Na2BaZnV2O8 (space group P-3m1) by r²SCAN → high-frequency dielectric constant ε∞ (r2SCAN) 3.52
Tl6Se2IBr (space group Pmn21) by r²SCAN → high-frequency dielectric constant ε∞ (r2SCAN) 9.66
powellite (CaMoO4) by r²SCAN → high-frequency dielectric constant ε∞ (r2SCAN) 3.75
ordered Cs0.4Li0.6F (space group P321) by r²SCAN → high-frequency dielectric constant ε∞ (r2SCAN) 1.95
B-Ta2O5 (space group C2/c) by r²SCAN → high-frequency dielectric constant ε∞ (r2SCAN) 5.14 [experimental value: Ta2O5 (phase not stated): electronic permittivity 4.84 (refractive index squared)]
Sr3Al2O5Cl2 (space group I4/mmm) by r²SCAN → high-frequency dielectric constant ε∞ (r2SCAN) 3.36
Cu3VO4 (space group I-42m) by r²SCAN → high-frequency dielectric constant ε∞ (r2SCAN) 10.19
MgGaCl3 (space group R-3) by r²SCAN → high-frequency dielectric constant ε∞ (r2SCAN) 3.39
calcite (CaCO3) by r²SCAN → high-frequency dielectric constant ε∞ (r2SCAN) 2.63 [experimental value: electronic permittivity 2.17 (along c, infrared reflectance)]
LiLa2NbO6 (space group P21/c) by r²SCAN → high-frequency dielectric constant ε∞ (r2SCAN) 4.59
orthorhombic CaHfO3 (space group Pnma) by r²SCAN → high-frequency dielectric constant ε∞ (r2SCAN) 4.09
TaSe2I2 (space group P-1) by r²SCAN → high-frequency dielectric constant ε∞ (r2SCAN) 7.19
CsBr2F (space group P4/mmm) by r²SCAN → high-frequency dielectric constant ε∞ (r2SCAN) 3.31
delafossite AgScO2 (space group R-3m) by r²SCAN → high-frequency dielectric constant ε∞ (r2SCAN) 5.40
CdZnSe2 (space group P-4m2) by r²SCAN → high-frequency dielectric constant ε∞ (r2SCAN) 7.33
CuTcO4 (space group I-4) by r²SCAN → high-frequency dielectric constant ε∞ (r2SCAN) 6.78